| Crystal | Symmetry | Case | experimental value | Method | Remark | Result |
|---|---|---|---|---|---|---|
| Ti3Te | Pm-3m | - | - | r²SCAN+SOC | doubtful | average electron speed at the Fermi level 2.512 10⁵ m/s |
| Zn3Ag | I4/mmm | - | - | HSE03+SOC | doubtful | average electron speed at the Fermi level 10.52 10⁵ m/s |
| AuTi3 | I4/mmm | on the lattice of Ti3Cu | - | HSE06 | doubtful | average electron speed at the Fermi level 2.590 10⁵ m/s |
| Pb2ZnZr | P4/mmm | at 1.5 GPa | - | LDA (VWN) | doubtful | average electron speed at the Fermi level 5.852 10⁵ m/s |
| ZnPd3 | Pm-3m | - | - | SCAN | - | average electron speed at the Fermi level 3.774 10⁵ m/s |
| AuAg | P4/nmm | on the lattice of AgIn | - | AM05 | doubtful | average electron speed at the Fermi level 10.70 10⁵ m/s |
| InPdCa2 | P4/mmm | - | - | rev-vdW-DF2 | doubtful | average electron speed at the Fermi level 6.832 10⁵ m/s |
| MoNi | Pmma | - | - | r²SCAN | doubtful | average electron speed at the Fermi level 3.379 10⁵ m/s |
| B19 AuTi | Pmma | +1% biaxial strain in the (001) plane | unstrained AuTi (orthorhombic Pmma): ordered moment = 0.15 μB (for Ti, neutron diffraction) | r²SCAN | - | average electron speed at the Fermi level 3.661 10⁵ m/s; near-EF spin polarization 8.02 %; largest atomic spin magnetic moment 1.012 μ_B; strain energy per atom 2.344 meV/atom; mean biaxial stress (tension positive) 2.077 GPa |
| AlCoRuHf | F-43m | on the lattice of HfRuIrAl | - | HLE17 | - | average electron speed at the Fermi level 3.283 10⁵ m/s; largest atomic spin magnetic moment 0.842 μ_B |
| RhY2Mg | P4/mmm | - | - | OFR2 | doubtful | average electron speed at the Fermi level 3.637 10⁵ m/s |
| GaCd | P-6m2 | on the lattice of MgGa | - | TPSS | doubtful | average electron speed at the Fermi level 12.98 10⁵ m/s |
| PtMg | P4/mmm | - | - | SCAN | doubtful | average electron speed at the Fermi level 11.18 10⁵ m/s |
| Sn2AgSc | P4/mmm | - | - | LDA | doubtful | average electron speed at the Fermi level 5.596 10⁵ m/s |
| MgScGa2 | P4/mmm | - | - | MS-B86bl | doubtful | average electron speed at the Fermi level 7.457 10⁵ m/s |
| Ag2SbTe | P-6m2 | - | - | r²SCAN | doubtful | average electron speed at the Fermi level 7.793 10⁵ m/s |
| Pt2W | I4/mmm | - | - | PBEsol | doubtful | average electron speed at the Fermi level 2.313 10⁵ m/s |
| IrCuHf2 | Fm-3m | - | - | LDA | doubtful | average electron speed at the Fermi level 3.983 10⁵ m/s |
| L12 Ni3Ge | Pm-3m | -3% biaxial strain in the (111) plane | - | PBEsol | - | average electron speed at the Fermi level 1.545 10⁵ m/s; strain energy per atom 29.11 meV/atom; mean biaxial stress (tension positive) -15.10 GPa |
| Au3Li | P4/mmm | - | - | BEEF-vdW | doubtful | average electron speed at the Fermi level 10.04 10⁵ m/s |
| MgScPdSn | F-43m | - | - | r²SCAN+rVV10 | doubtful | average electron speed at the Fermi level 6.328 10⁵ m/s |
| ScRhCu2 | P4/mmm | - | - | TM | doubtful | average electron speed at the Fermi level 4.699 10⁵ m/s |
| SrBa3 | P4/mmm | - | - | LDA | - | average electron speed at the Fermi level 3.205 10⁵ m/s |
| GaCoBa2 | R3m | - | - | r²SCAN+rVV10 | doubtful | average electron speed at the Fermi level 1.952 10⁵ m/s |
| TaAu | P4/nmm | - | - | PBEsol | - | average electron speed at the Fermi level 5.153 10⁵ m/s |
| BaLa2Cd | P4mm | - | - | r²SCAN | doubtful | average electron speed at the Fermi level 2.370 10⁵ m/s |
| AuPd3 | Pmm2 | - | - | optB88-vdW | doubtful | average electron speed at the Fermi level 2.122 10⁵ m/s |
| AlCu2Ta | P4/mmm | on the lattice of TaCo2Al | - | MS2 | - | average electron speed at the Fermi level 5.964 10⁵ m/s |
| CdCa3 | Pm-3m | - | - | r²SCAN | doubtful | average electron speed at the Fermi level 3.259 10⁵ m/s |
| RuBaAs2 | R-3m | - | - | r²SCAN | doubtful | average electron speed at the Fermi level 3.185 10⁵ m/s |
| CuRh2Pt | I4/mmm | - | - | PBEsol | - | average electron speed at the Fermi level 2.814 10⁵ m/s; Voigt–Reuss–Hill shear modulus 107.0 GPa; isotropic Young's modulus in the Voigt–Reuss–Hill (VRH) scheme 282.6 GPa; elastic stiffness c11 356.2 GPa; elastic stiffness c12 210.9 GPa; elastic stiffness c13 214.1 GPa |
| hexagonal close-packed tin | - | - | - | AM05 | doubtful | average electron speed at the Fermi level 13.08 10⁵ m/s |